Computed values

crystal & symmetry & case & theory & remark & result & experiment \\
\hline
InCu$_{2}$TlCl$_{6}$ & #148 & under uniaxial strain of -1.5% in the [11-20] direction & GW (G0W0 from r²SCAN) & - & calculated smallest direct gap 2.744 eV & - \\
BiGa$_{2}$Sr$_{2}$ & #65 & (001) biaxial strain, ε = +2% & DFT-r2SCAN & - & lattice constant a 4.397 Å; lattice constant b 15.21 Å; lattice constant c 4.504 Å; density 5.772 g/cm³; mean distance to the nearest neighbour 3.008 Å; shortest distance from Bi to its first shell of neighbours 3.198 Å & - \\
Zr2TeSe & P-6m2 & - & AM05 & - & energy of formation -1.1 eV per atom & - \\
C16H8Br2P2O2 & P21/c & - & HSE06+D3 & doubtful: the cells may differ in a second way, such as a distortion that only some of them made, so their differences needn't come from the stated change & volume 12 Å³ per atom & - \\
Al$_{6}$CuAgCo$_{2}$ & #156 & at a pressure of 3 GPa & r²SCAN-L & - & density of states within about 0.2 eV of the Fermi level 0.354 states/eV per atom & - \\
SnHf$_{3}$ & #223 & - & PET-OMat-S (machine-learned potential) & - & longitudinal speed of sound in a polycrystal 3.463 km/s; transverse speed of sound in a polycrystal 1.630 km/s; elastic Debye temperature 195.4 K & - \\
Al$_{3}$FeMn$_{2}$ & #123 & (001) biaxial strain, ε = +1% & DFT-PBEsol & - & lattice constant a 2.872 Å; lattice constant c 8.917 Å; density 5.567 g/cm³; mean distance to the nearest neighbour 2.494 Å; shortest distance from Al to its first shell of neighbours 2.444 Å; longest distance from Al to its first shell of neighbours 3.100 Å & - \\
Kr & #194 & at a pressure of 0.5 GPa & r²SCAN+D3(BJ) & - & volume 42 Å³ per atom & - \\
VHfSi & #189 & - & PET-OMat-S (machine-learned potential) & - & shear modulus (Hill average) 81.00 GPa; Young's modulus (Hill average) 208.2 GPa; elastic constant C11 254.9 GPa; elastic constant C12 109.0 GPa; elastic constant C13 126.3 GPa; elastic constant C33 219.1 GPa & - \\
Sn$_{6}$SiGe$_{3}$ & #44 & at a pressure of 0.5 GPa & DFT-HSE06 & - & calculated band gap 0.0 eV & - \\
LaNiO3 & Imma & - & DFT-HSE06 & - & volume 11 Å³ per atom & LaNiO3 (R-3c): volume 11.30 Å³/atom (diffraction) \\
Al$_{5}$Co$_{2}$Ta & #139 & - & DFT-r2SCAN & - & energy of formation -0.5 eV per atom & - \\